DFT results

Formula	Space group	Case	Theory	Remark	Result	experiment
Ag3AsSe3	R3c	-	r2SCAN	-	atomic volume 23.9 Å3/atom	volume 23.06 Å³/atom (diffraction)
CdMnOS	Pmmn	parallel spin configuration	r2SCAN	-	density of states within about 0.4 eV of the Fermi energy 0.224 states/eV per atom; spin polarization P close to the Fermi level 41.99 %; maximum site-projected spin moment 3.785 μ_B	-
Ba2SrWS6	C2/m	-	PET-MAD-S 1.6 (machine-learned potential)	-	lowest ω_opt(Γ) (< 0 if imaginary) 36.12 cm^-1	-
Zn2MoO4	C2/c	-1.2% axial strain in the [010] direction	PBEsol	-	atomic volume 13.0 Å3/atom	-
ordered SrS0.25Se0.75	Cmmm	-	PBEsol	-	atomic volume 29.1 Å3/atom	-
BaVS3	Pm-3m	at a pressure of 4 GPa	rev-vdW-DF2	-	density of states within about 0.2 eV of the Fermi energy 0.515 states/eV per atom; spin polarization P close to the Fermi level 14.70 %	-
SrFe2O4	Imma	-	PBEsol	-	atomic volume 12.3 Å3/atom	SrFe2O4 (P21/c): volume 14.32 Å³/atom (diffraction)
TaMoReSe6	Cm	[001]–[010] shear strain: +0.75%	r²SCAN+D3(BJ)	-	strain energy E_s 0.158 meV per atom; shear stress τ 0.319 GPa	-
CIP	Pmmn	-	PET-OMat-S+D3(BJ) (machine-learned potential)	-	Voigt–Reuss–Hill shear modulus 6.64 GPa; E_Hill 15.07 GPa; Poisson's ratio (Hill) 0.134	-
Ag5In2	Cccm	-	r²SCAN+rVV10	-	atomic volume 18.8 Å3/atom	-
CS2	P4_2/mnm	+0.75% isotropic strain within the (001) plane	mBEEF	-	electron effective mass 1.77 m_e	-
Zr2PtNi3Si4	P-4m2	-	AM05	-	density of states within about 0.2 eV of the Fermi energy 0.480 states/eV per atom	-
PuSi	Fm-3m	-	GAM	not the ground state	density of states within about 0.2 eV of the Fermi energy 3.913 states/eV per atom; Fermi velocity averaged over the Fermi surface 1.389 10⁵ m/s; spin polarization P close to the Fermi level 46.75 %; maximum site-projected spin moment 5.304 μ_B; energy relative to the Pnma phase 902.4 meV per atom	-
Fe4Pt3Pd	Pmmm	-	r2SCAN	-	K_0 207 GPa	-
MnGe4S5	I4	ferromagnetic (001) planes stacked antiferromagnetically	PBEsol	-	crystallographic density D_x 4.512 g/cm³; average nearest-neighbour interatomic distance 2.537 Å	-
ordered KTaSe1.5S0.5	P3m1	-	PBEsol	-	atomic volume 21.4 Å3/atom	-
FeCoPt5	R3m	-	PET-OMat-S (machine-learned potential)	without LO-TO splitting	highest Γ-point phonon frequency 266 cm^-1	-
SnTe3	P4/nmm	-	PBEsol	-	atomic volume 31.0 Å3/atom	-
ZrTaV2GeSi	Pm	-	r2SCAN	-	formation enthalpy -0.66 eV per atom	-
Ag3AuIn8	I4_122	-	BEEF-vdW	doubtful: it includes the strain energy of another functional's geometry	energy relative to the P422 ordering 0.011 meV per atom	-
C6H9N3S2	P2_1	-	r²SCAN+D3(BJ)-ATM	-	atomic volume 11.7 Å3/atom	-
C8H6N2O2Se4	P-1	-	r²SCAN+D3(BJ)	-	direction-averaged hole mass m_h (harmonic mean) 0.510 m_e	-
C8H32N4O16P4	I-4	at a pressure of 4 GPa	HSE06+D3(BJ)	-	electron effective mass 1.13 m_e	-
NbCr5	Cmmm	-	PBEsol	-	density of states within about 0.2 eV of the Fermi energy 0.634 states/eV per atom	-